DFT results

Compound  Space group  System  Method  Remark  Result  lab value
GeSi3  P3m1  +1.2% biaxial strain in the (0001) plane  LAK  -  calculated E_g (direct) 1.130 eV  -
Mn₆GaSn₂Si₃  Cmmm, #65  8 GPa  GGA-PBEsol  -  d_max from Mn to its first coordination shell 2.782 Å; relative volume change -5.953 %  -
ScPdNi₄  F4̄3m, #216  under uniaxial strain of -1.5% in the [110] direction  r²SCAN  -  ρ 8.558 g/cm³; average nearest-neighbour interatomic distance 2.480 Å; d_min(Pd–first shell) 2.752 Å; d_max from Pd to its first coordination shell 2.918 Å; average strain perpendicular to the loading direction 0.449 %  -
half-Heusler TiPdGe  -  -0.75% (110) biaxial strain  revPBE0  -  atomic volume 17.2 Å³ per atom  unstrained TiPdGe (P-62m): volume = 15.52 Å³/atom (293 K, diffraction)
La₃Sb₂Te  P3̄m1, #164  -  r²SCAN  -  elastic stiffness c33 80.38 GPa; elastic stiffness c44 46.27 GPa; Poisson's ratio from the Hill-averaged bulk and shear moduli 0.262; isotropic aggregate V_P 3.958 km s⁻¹; polycrystalline shear wave velocity 2.248 km s⁻¹; θ_D from elastic constants 227.4 K  -
AuScO₂  R3̄m, #166  -  GGA-PBEsol  -  θ_D from elastic constants 322.5 K  -
SnSi₄Ge₂C₃  Cm, #8  -  r²SCAN  -  ρ 4.530 g/cm³; average nearest-neighbour interatomic distance 2.037 Å; lattice parameter a 17.88 Å; b-axis lattice constant 3.469 Å; c lattice constant 5.050 Å; β angle of the conventional unit cell 105.3 °  -
Bi₂TeO₆  Ccce, #68  -  LDA  doubtful: it includes the strain energy of another functional's geometry  formation energy per atom -1.42 eV per atom  -